{"compound": "dhcp Al", "system": "neutral native Al interstitial, 36-site supercell, all Δμ = 0 relative to the elemental phases", "method": "PET-OMat-S (machine-learned potential)", "ΔE_f [eV]": 2.97}
{"compound": "Sc2Sb2S3Te3", "space_group": "Cm", "method": "PBE+D3(BJ)", "cell volume per atom [Å³/atom]": 26.3}
{"compound": "WN", "space_group": "P63mc", "system": "N-site C, substituted fraction x = 1/18", "method": "PBE", "average DOS within approximately ±0.4 eV of the Fermi level [states/eV per atom]": 0.668}
{"compound": "Li3Al2", "system": "(10-11)-oriented film, film thickness ~11 Å, {411}-oriented with respect to the parent cubic axes", "method": "rSCAN", "average DOS within approximately ±0.2 eV of the Fermi level [states/eV per atom]": 0.284}
{"compound": "ZrTiO4", "space_group": "Pmma", "system": "(100) surface, 5.8 Å film", "method": "r2SCAN", "EA [eV]": 4.05}
{"compound": "Sn2Ge2HfSi3O16", "space_group": "Pmm2", "method": "r2SCAN", "cell volume per atom [Å³/atom]": 9.8}
{"compound": "alpha-cristobalite SiO2 (001) surface", "system": "d_slab = 5.3 Å", "method": "HSE06@PBE", "calculated minimum direct energy gap [eV]": 5.278, "expt.": "bulk SiO2 (P42/mnm): optical gap 8.75 eV (single crystal, 290 K, optical absorption threshold)"}
{"compound": "Cs2SnI4Cl2", "space_group": "I4/mmm", "method": "PBE", "remark": "doubtful", "orientationally averaged effective hole mass (harmonic average) [m_0]": 0.876}
{"compound": "Sb2Se3", "space_group": "Pnma", "system": "neutral O interstitial, 40-atom cell, Sb-rich", "method": "PBE", "remark": "doubtful: it includes the strain energy of another functional's geometry", "ΔE_f [eV]": 0.08}
{"compound": "cubic BaZrO3", "space_group": "Pm-3m", "system": "Pb substituting for Ba, 1 in 7", "method": "PBEsol", "unit-cell parameter a [angstrom]": 4.177, "relative change in mean atomic volume [%]": -0.151}
{"compound": "C14 ZrAl2", "method": "r2SCAN", "unit-cell parameter a [angstrom]": 5.275, "lattice constant c [angstrom]": 8.738, "expt.": "a = 5.282, c = 8.748 Å (Zn2Mg type)"}
{"compound": "LaCoAl4", "space_group": "Pmma", "system": "(001) surface, 20.8 Å film", "method": "LDA", "remark": "doubtful: it includes the strain energy of another functional's geometry", "surface energy γ [J m⁻²]": 1.31}
{"compound": "ordered K0.5Na0.5I (11-20) surface", "space_group": "R-3m", "system": "d_slab = 9.4 Å", "method": "LDA", "ionization potential [eV]": 5.39}
{"compound": "TiMoS4", "space_group": "Cm", "system": "2D sheet, 2 layers thick", "method": "PBE+D3(BJ)", "cleavage energy [J m⁻²]": 0.59}
{"compound": "GaP (110) surface", "system": "d_slab = 11.5 Å", "method": "RPBE", "remark": "doubtful: it includes the strain energy of another functional's geometry", "surface energy γ [J m⁻²]": 0.66, "expt.": "surface energy 1.9 J/m² (zinc-blende, (110) face)"}
{"compound": "RuCo2NiSi8", "space_group": "P4/mmm", "system": "Co-site Cu, substituted fraction x = 1/4", "method": "PBEsol", "unit-cell parameter a [angstrom]": 5.428, "lattice constant c [angstrom]": 5.447, "mean dopant-site bond length (CN = 8) [angstrom]": 2.407, "relative change in mean atomic volume [%]": 1.477}
{"compound": "LiCa4GaAs4 (010) surface", "space_group": "Cm", "system": "d_slab = 4.2 Å", "method": "PBE", "EA [eV]": 3.43}
{"compound": "MgCdZn2O4", "space_group": "P3m1", "system": "(11-20) surface, 5.0 Å film", "method": "MACE-MPA-0 (machine-learned potential)", "surface energy γ [J m⁻²]": 0.89}
{"compound": "WSSe", "system": "neutral S-on-W antisite in a sheet, 36-atom cell, from the pure elements", "method": "PBE", "remark": "doubtful: it includes the strain energy of another functional's geometry", "ΔE_f [eV]": 5.34}
{"compound": "double perovskite Cs2AgInF6", "method": "PBEsol0", "calculated max. energy gap near E_F [eV]": 4.652, "calculated energy gap between occupied and unoccupied states [eV]": 4.652}
{"compound": "BN", "space_group": "P-6m2", "system": "2D sheet, thickness 1 layer", "method": "HSE06@PBE", "calculated E_gap [eV]": 5.65, "expt.": "BN (P-6m2): optical gap 6.1 eV (film, 1 layer, 10 K, deep-UV reflectance and photoluminescence)"}
{"compound": "MnFe2", "space_group": "Cmmm", "system": "(010) surface, 8.0 Å film", "method": "MEAM (force field)", "surface energy γ [J m⁻²]": 2.06}
{"compound": "InGa2Al2P5", "space_group": "Imm2", "method": "LDA", "polycrystalline longitudinal sound velocity [km s⁻¹]": 6.316, "polycrystalline transverse sound velocity [km s⁻¹]": 3.543, "Debye temperature (elastic) [K]": 426.7}
{"compound": "SrCaHgSn", "space_group": "I-4m2", "method": "BLYP", "calculated E_gap [eV]": 0.27}